Simulation summary

formula, space group, case, observed, theory, remark, resistivity from phonons at 300 K (in the basal plane) [μΩ cm], resistivity from phonons at 300 K (along c) [μΩ cm], electron-phonon coupling constant λ, electrons' mean free path at 300 K [nm]
ZrTaSi, P-62m, on the lattice of ZrMoSi, -, PBEsol, doubtful, 406.6, 192.8, 2.493, 0.872
Pt2Ga2Al, P-3m1, -, -, r2SCAN, -, 7.930, 12.26, 0.245, 19.15
Au₅Hf, #189, -, -, r2SCAN, -, 27.80, 20.11, 0.535, 5.920
SnCu₃, #139, on the lattice of Cu3Ge, "unstrained SnCu3 (Cmcm): resistivity 8.93 μΩ cm (polycrystal, 295 K, van der Pauw)", r2SCAN, -, 3.166, 3.527, 0.171, 29.50
AlNi₂W, #123, -, -, r2SCAN, -, 16.56, 28.08, 0.623, 4.456
W₇Ta, #123, -, -, r2SCAN, -, 5.225, 5.384, 0.175, 25.92
PtBa₂, #166, -, -, r2SCAN, -, 21.28, 24.61, 0.131, 17.91
SnZr₆Al, #187, on the lattice of MgZr6Sn, -, r2SCAN, -, 131.8, 43.37, 0.477, 3.555
ZnCuRhHf, #119, -, -, r2SCAN, -, 46.25, 153.7, 0.262, 7.179
Al₄Zn₃Ba, #123, on the lattice of CaZn3Al4, -, PBEsol, -, 7.537, 30.44, 0.263, 16.39
Mo₃RuNb₄, #123, -, -, r2SCAN, -, 8.873, 15.84, 0.343, 11.22
IrO₂, #136, -, "resistivity 28 μΩ cm (rutile, single crystal, in the basal plane, 300 K, resistivity), resistivity 49 μΩ cm (rutile, single crystal, along c, 300 K, resistivity)", PBEsol, -, 6.902, 11.08, 0.155, 16.46
LaMg2Ag4, I4/mmm, -, -, r2SCAN, -, 20.67, 17.66, 0.418, 7.480
AuPtZn₂Ba, #107, -, -, r2SCAN, -, 20.31, 24.58, 0.480, 7.161
Zn₃GaCu₂, #115, -, -, r2SCAN, -, 6.506, 7.083, 0.508, 11.75
InZr₄AlC₂, #187, on the lattice of MgZr4InC2, -, r2SCAN, -, 15.19, 96.11, 0.241, 11.13
GaMoHf, #107, -, -, r2SCAN, -, 100.3, 50.49, 0.598, 2.027
Al₃In₂CuY₃, #189, -, -, r2SCAN, -, 30.43, 60.06, 0.330, 6.260
Sr2CuSi, R3m, -, -, r2SCAN, -, 26.15, 821.4, 0.316, 7.007
AlAg₂Sr, #160, -, -, r2SCAN, -, 12.39, 110.5, 0.517, 7.621
In₂TaTi₃C₂, #156, -, -, r2SCAN, -, 18.10, 58.02, 0.293, 15.34
NaBaTa2O6, P4/mmm, -, -, r2SCAN, -, 14.63, 13.65, 0.199, 15.80
AgScY, #107, -, -, r2SCAN, doubtful, 136.7, 185.2, 1.366, 1.161
Al₃NiCuRu, #156, -, -, r2SCAN, -, 17.20, 17.33, 0.520, 7.769